Calculated properties

| Formula | Space group | measured | Theory | Formation enthalpy [eV/atom] |
|---|---|---|---|---|
| YAgO2 | R-3m | - | HSE06 hybrid DFT | -2.37 |
| TbNi3CuSn | R3m | - | r2SCAN meta-GGA | -0.32 |
| TiP2 | Pnma | - | r2SCAN meta-GGA | -0.88 |
| Y3ScO6 | Ia-3 | - | r2SCAN meta-GGA | -3.84 |
| IrGa3 | Cmcm | IrGa3 (P42/mnm): formation enthalpy -165 kJ/mol (298 K, direct synthesis calorimetry) | r2SCAN meta-GGA | -0.28 |
| Sr3ErRhO6 | R-3c | - | r2SCAN meta-GGA | -2.85 |
| LuPdTe | F-43m | - | r2SCAN+rVV10 | -0.89 |
| Sr2Pd2Tl | Immm | - | r2SCAN meta-GGA | -0.60 |